First-principles data

crystal; space group; method; result; expt.
BeSnP2; I-42d; PET-OMAD-S (machine-learned potential); "elastic stiffness coefficient c44 56.32 GPa; Hill-averaged Poisson ratio 0.257; aggregate compressional wave velocity VP 5.779 km s⁻¹; polycrystalline shear wave velocity 3.306 km s⁻¹; Debye temperature derived from elastic moduli 406.1 K"; -
BaIrSiO6; P312; MACE-MPA-0 (machine-learned potential); "elastic stiffness coefficient c44 33.67 GPa; Hill-averaged Poisson ratio 0.341; aggregate compressional wave velocity VP 5.115 km s⁻¹; polycrystalline shear wave velocity 2.512 km s⁻¹; Debye temperature derived from elastic moduli 345.2 K"; -
Hf2WS3Se3; P3m1; r2SCAN+rVV10; "elastic stiffness coefficient c44 14.22 GPa; Hill-averaged Poisson ratio 0.207"; -
TiNbCN; R-3m; PET-OMAD-S (machine-learned potential); "elastic stiffness coefficient c44 191.8 GPa; Hill-averaged Poisson ratio 0.249; aggregate compressional wave velocity VP 8.481 km s⁻¹; polycrystalline shear wave velocity 4.900 km s⁻¹; Debye temperature derived from elastic moduli 746.0 K"; TiNbCN (alloy, Fm-3m): Poisson's ratio = 0.22 (sound velocity)
HgCd3STe3; R3m; PBEsol; "elastic stiffness coefficient c44 12.48 GPa; Hill-averaged Poisson ratio 0.356; aggregate compressional wave velocity VP 3.185 km s⁻¹; polycrystalline shear wave velocity 1.507 km s⁻¹; Debye temperature derived from elastic moduli 159.4 K"; -
BaAuAgGe2; I-4m2; PET-OMat-S (machine-learned potential); "elastic stiffness coefficient c44 36.66 GPa; Hill-averaged Poisson ratio 0.296; aggregate compressional wave velocity VP 3.412 km s⁻¹; polycrystalline shear wave velocity 1.836 km s⁻¹; Debye temperature derived from elastic moduli 212.8 K"; -
TaW2Mo5; I4/mmm; PET-OMAD-S (machine-learned potential); "elastic stiffness coefficient c44 84.32 GPa; Hill-averaged Poisson ratio 0.333; aggregate compressional wave velocity VP 5.340 km s⁻¹; polycrystalline shear wave velocity 2.674 km s⁻¹; Debye temperature derived from elastic moduli 357.0 K"; -
In2S2Te; I4_1md; PET-MAD-S 1.6 (machine-learned potential); "elastic stiffness coefficient c44 13.14 GPa; maximum phonon frequency at Γ (simulation cell) 337.5 cm⁻¹; Hill-averaged Poisson ratio 0.236; aggregate compressional wave velocity VP 2.825 km s⁻¹; polycrystalline shear wave velocity 1.661 km s⁻¹; Debye temperature derived from elastic moduli 173.1 K"; -
YWB4; P6/mmm; PET-OMat-S (machine-learned potential); "elastic stiffness coefficient c44 214.3 GPa; Hill-averaged Poisson ratio 0.190; aggregate compressional wave velocity VP 7.521 km s⁻¹; polycrystalline shear wave velocity 4.653 km s⁻¹; Debye temperature derived from elastic moduli 706.5 K"; -
PdSn2; Fm-3m; LDA; "elastic stiffness coefficient c44 22.12 GPa; Hill-averaged Poisson ratio 0.390; aggregate compressional wave velocity VP 3.911 km s⁻¹; polycrystalline shear wave velocity 1.660 km s⁻¹; Debye temperature derived from elastic moduli 200.0 K"; PdSn2 (tetragonal, I41/acd): Debye temperature = 172.2 K (calorimetric, low-temperature heat capacity)
GdScO2; R-3m; PBEsol; "elastic stiffness coefficient c44 47.66 GPa; maximum local spin moment 6.848 μ_B; Hill-averaged Poisson ratio 0.308; aggregate compressional wave velocity VP 5.728 km s⁻¹; polycrystalline shear wave velocity 3.014 km s⁻¹; Debye temperature derived from elastic moduli 390.5 K"; -
KLi2As; R3m; PET-OMat-S+D3(BJ) (machine-learned potential); "elastic stiffness coefficient c44 2.17 GPa; Hill-averaged Poisson ratio 0.259"; -